With PET-OMat-S (machine-learned potential), we obtain for rhombohedral Ta2Nb2WB5 in R-3m a B0 of 250 GPa.
With PET-OMAD-S (machine-learned potential), we obtain for hexagonal NbC in P63/mmc a B0 of 277 GPa. Measurements on NbC (Fm-3m) find a bulk modulus of 300 GPa (room-temperature experiment of Brown et al. 1966).